## brownmillerite Sr₂Co₂O₅ [Ima2, No. 46]
r²SCAN results
volume per atom: 13 Å³/atom
measured: volume = 13.36 Å³/atom (diffraction)

## YZnPO [P63mc]
r²SCAN results
volume per atom: 17 Å³/atom